Computed values

| compound | space group | theory | volume [Å³/atom] | experiment |
|---|---|---|---|---|
| orpiment (As2S3) | P21/c | r2SCAN+D3(BJ) | 23.5 | volume 23.38 Å³/atom (diffraction) |
| B1 SrSe | - | GGA-PBE | 31.3 | volume 30.23 Å³/atom (diffraction) |
| Si3C5 | #215 | PET-OMat-S (machine-learned potential) | 9.3 | - |
| InGaSe2 | #8 | PBE+D3(BJ) | 26.8 | - |
| Mg14SiGeN12 | #23 | GGA-PBE | 11.8 | - |
| Be2Al3GaO8 | #6 | GGA-PBE | 10.8 | - |
| SnMoS2Se2 | #6 | r2SCAN+rVV10 | 22.1 | - |
| alpha-Ti | - | GGA-PBE | 17.3 | volume 17.66 Å³/atom (diffraction) |
| OsRuAs4 | #10 | MACE-MPA-0 (machine-learned potential) | 17.2 | - |
| C | #69 | DFT-LDA | 8.6 | volume 8.74 Å³/atom (diffraction) |
| TaNSe | #14 | PET-OMat-S (machine-learned potential) | 14.8 | - |
| Pt6GeGa2 | P-6 | optB88-vdW | 16.0 | - |
| V3GeN | Cmcm | r²SCAN | 11.7 | - |
| BaPb2Ti3O9 | #156 | revPBE | 13.5 | - |
| Mo3WPt6Au6 | I4mm | MACE-MPA-0 (machine-learned potential) | 16.7 | - |
| Co4NiPt3B4 | Amm2 | PET-OMat-S (machine-learned potential) | 10.3 | - |
| Mg3ZnO4 | #65 | GGA-PBE | 9.7 | - |
| Cs4Sn3PbI12 | #229 | optB88-vdW | 50.7 | - |
| ScInSi2O7 | C2 | DFT-LDA | 11.5 | - |
| NbN | #109 | r²SCAN | 10.9 | NbN (Fm-3m): volume 10.57 Å³/atom (diffraction) |
| SnPbSi3Ge5 | #1 | GFN1-xTB (tight binding) | 25.4 | - |
| Ga3PN2 | #2 | r²SCAN | 14.3 | - |
| Ge2SnN4 | Pm | MACE-MPA-0 (machine-learned potential) | 14.0 | - |
| milotaite (PdSbSe) | - | PET-OMat-S (machine-learned potential) | 22.1 | volume 21.02 Å³/atom (diffraction) |